{"formula": "O₁₂Sc₆W", "sg": "R3̄, #148", "case": "uniaxial [11̄00] strain of +2%", "expt.": "unstrained O12Sc6W (R-3): volume = 11.64 Å³/atom (diffraction)", "xc": "MACE-MPA-0 (machine-learned potential)", "volume [Å3/atom]": 12}
{"formula": "Ir4Rh5Ni", "sg": "P4/mmm", "case": "-0.5% uniaxial strain along [001]", "xc": "DFT (PBEsol)", "volume [Å3/atom]": 13}
{"formula": "ZrNb3WN5", "sg": "Imm2", "xc": "DFT (PBEsol)", "volume [Å3/atom]": 11}
{"formula": "Pd₃Si₄", "sg": "R3̄m, #166", "xc": "DFT (r2SCAN)", "volume [Å3/atom]": 16}
{"formula": "Ga₃InP₂Sb₂", "sg": "Cmm2, #35", "case": "ordered variant in P1", "xc": "DFT (r2SCAN)", "volume [Å3/atom]": 26}
{"formula": "Co3Pd", "sg": "P63/mmc", "case": "spins ferromagnetic", "xc": "DFT (r2SCAN)", "volume [Å3/atom]": 12}
{"formula": "HfPd2In", "sg": "P4/mmm", "xc": "DFT (r2SCAN)", "volume [Å3/atom]": 18}
{"formula": "Au₄W", "sg": "I4/m, #87", "case": "uniaxial [100] strain of -2%", "xc": "PET-MAD-S 1.6 (machine-learned potential)", "volume [Å3/atom]": 17}